Crystal & Space group & Case & experimental value & Theory & Remark & Result \\
\hline
tetragonal Sn$_{4}$Se$_{4}$Br & I4/m, #87 & - & - & r2SCAN+rVV10 & - & unscreened plasma frequency along a 1.67 eV; ω$_{p}$,b 1.67 eV; Drude plasma frequency for E ∥ c 4.67 eV; largest principal value of the plasma frequency tensor 4.67 eV \\
Co2ZnGe & Fm-3m & (331) surface & - & r²SCAN & - & surface formation energy 1.7 J m-2 \\
tetragonal MgCu$_{2}$GeTe$_{4}$ & I-4, #82 & - & - & r²SCAN & - & r2SCAN high-frequency relative permittivity 14.13 \\
tetragonal Al$_{3}$Ru(111) surface & P4$_{2}$/mnm, #136 & - & - & r²SCAN & - & surface formation energy 1.7 J m-2 \\
wurtzite MgO & P63mc & - & - & HSE06 & - & net magnetic moment μ 0.0 μ_B/atom \\
cubic BiLa$_{3}$O$_{6}$(100) surface & I2$_{1}$3, #199 & - & - & r²SCAN & - & surface formation energy 1.2 J m-2 \\
Ta3Zn2N & P4132 & (221) surface & - & r²SCAN & - & surface formation energy 2.6 J m-2 \\
Pd4AuBi & C2/m & - & - & r2SCAN, with independent particles & - & thin-film extinction coefficient (k) at λ = 248 nm 1.98; film RI at 248 nm 1.66 \\
tetragonal Zn$_{3}$NbZr$_{4}$ & P4/mmm, #123 & - & - & r2SCAN, from the Fermi surface & - & mean plasma frequency 3.70 eV \\
Sb4AsTe7 & P-3m1 & - & - & rev-vdW-DF2 & - & density 6.39 g/cm³; energy relative to competing phases 35 meV per atom; total DOS at the Fermi energy 0.48 per eV per atom \\
triclinic SnCsS$_{3}$ & P-1, #2 & - & - & r2SCAN+rVV10 & - & shear modulus μ 9 GPa; Young's modulus of elasticity 23 GPa \\
monoclinic WGeAs(20-1) surface & C2/m, #12 & - & - & r²SCAN & - & work function Φ 4.9 eV \\
monoclinic ZrS$_{3}$ & P2$_{1}$/m, #11 & - & formation enthalpy -619.8 kJ/mol, or -1.606 eV/atom (powder, assessed value from Chemical Thermodynamics of Zirconium) & rev-vdW-DF2 & - & formation enthalpy -1.3 eV per atom \\
SrFeSbO5 & C2/c & - & - & HSE06 & - & calculated min. direct gap 4.00 eV; density 5.21 g/cm³; energy relative to competing phases -1 meV per atom \\
orthorhombic Cu$_{2}$Pr$_{2}$Ge$_{3}$ & Cmcm, #63 & - & - & r²SCAN & - & λ × mean-squared phonon energy 63.8 meV²; ω$_{log}$ (r2SCAN) 12.9 meV \\
rhombohedral In$_{2}$Mg$_{3}$S$_{6}$ & R3, #146 & - & - & Boltzmann equation in r2SCAN & - & off-diagonal share of the lattice thermal conductivity at room temperature from r2SCAN Boltzmann transport 2.73 %; lattice thermal conductivity anisotropy ratio κ$_{max}$/κ$_{min}$ at room temperature (BTE, r2SCAN) 1.16; smallest eigenvalue of the κ$_{L}$ tensor at room temperature (r2SCAN-BTE) 4.17 W/m-K; mean ratio of phonon line width to phonon frequency at room temperature (DFT-BTE, r2SCAN) 1.35 %; orientation-averaged phonon thermal conductivity at room temperature from r²SCAN Boltzmann transport calculations 4.39 W/m-K; average lattice thermal conductivity at room temperature for a grain size of 20 nm (r2SCAN) 1.45 W/m-K \\
gamma-CuCl(210) surface & - & - & - & r²SCAN & perhaps lowered by a distortion & surface formation energy 0.1 J m-2 \\
monoclinic TiAl$_{4}$O$_{8}$ & C2/m, #12 & - & - & r2SCANh & without LO-TO splitting & highest Γ-point phonon frequency 909 1/cm \\
CuZn2AlSe4 & I-42m & - & - & r²SCAN & - & r2SCAN high-frequency relative permittivity 6.71 \\
tetragonal ZrOS & - & temperature: 300 & - & HSE06 & - & κ$_{L}$,c (300 K, BTE, HSE06) 11.31 W/m-K \\
orthorhombic ZnCd$_{2}$Te$_{2}$Se & Cmc2$_{1}$, #36 & - & - & r2SCAN+rVV10, harmonic & - & r2SCAN-calculated lowest optical vibrational frequency at Γ (minus sign for imaginary modes) 32 1/cm; frequency of the top phonon branch at Γ at the r2SCAN level, ignoring LO-TO splitting 211 1/cm; lowest r2SCAN vibrational frequency among modes that double the unit cell (negative for an imaginary mode) 27 1/cm; frequency of the most unstable phonon mode from r2SCAN (negative, or 0 if all modes are stable) 0 1/cm; phonon cutoff frequency from r2SCAN 223 1/cm; first moment of the normalized r2SCAN phonon density of states 117 1/cm \\
Mn3Pd5 & P4/mmm & - & - & r²SCAN & - & K$_{0}$ 150 GPa \\
monoclinic AlCdAgTe$_{3}$(101) surface & Cc, #9 & - & - & r²SCAN & - & surface formation energy 0.3 J m-2 \\
CdCoP2O7 & C2 & - & - & r2SCAN+U & - & mean atomic volume 12 Å3/atom \\
trigonal Zn$_{3}$CdO$_{4}$(10-10) surface & P3m1, #156 & - & - & r²SCAN & - & surface formation energy 0.9 J m-2 \\
HfTa4Re5 & P4/mmm & - & - & the Boltzmann equation for a metal (on r2SCAN's electron-phonon coupling, with PBEsol's spin-orbit correction) & - & electron λ$_{mfp}$ (300 K, r2SCAN, any SOC correction applied) 11.7 nm; electron-phonon resistivity ρ$_{e}$-ph at room temperature 15.54 μΩ cm; r2SCAN resistivity of a square wire of width 8 nm at room temperature, including any spin-orbit correction 31.0 μΩ cm; electron Drude lifetime τ$_{D}$ at room temperature from r2SCAN, with spin–orbit correction if any 16.4 fs; ratio of worst-direction to best-direction resistivity in r2SCAN, after any SOC correction 1.41; phonon-limited resistivity at room temperature along the most conductive direction (r2SCAN, with any spin-orbit correction) 14.05 μΩ cm \\
rhombohedral Mo$_{2}$VTi$_{2}$(10-14) surface & R-3m, #166 & - & - & r²SCAN & - & surface formation energy 2.5 J m-2 \\
monoclinic TiGa$_{4}$O$_{8}$ & C2/m, #12 & - & - & HSE06 & - & formation enthalpy -2.2 eV per atom \\
orthorhombic Tl$_{2}$P$_{2}$S$_{6}$ & Immm, #71 & - & - & derived from AMSET without the carriers' screening of phonons (r2SCAN's bands fitted to HSE06's, with spin-orbit coupling), and from the phonons' Boltzmann equation (r2SCAN+rVV10) & - & maximum p-type thermoelectric figure of merit at 600 K (κ$_{L}$ scaled from 300 K) 0.65 \\
MgAl2O4 spinel & Fd-3m & - & - & r²SCAN & - & inverse absorption coefficient α⁻¹ at 30.4 nm from time-dependent density functional theory 26.9 nm; inverse absorption coefficient α⁻¹ at 58.4 nm from time-dependent density functional theory 5.7 nm; TD-DFT reflectivity R at λ = 30.4 nm 0.95 %; TD-DFT reflectivity R at λ = 58.4 nm 24.0 % \\
orthorhombic Co$_{5}$Nd$_{2}$B$_{4}$ & Fmmm, #69 & - & - & r²SCAN & - & density 8.06 g/cm³; energy relative to competing phases 42 meV per atom; total DOS at the Fermi energy 0.24 per eV per atom \\
rhombohedral Tl$_{5}$Ag$_{2}$Na$_{5}$(01-12) surface & R-3m, #166 & - & - & r²SCAN & - & surface formation energy 0.4 J m-2 \\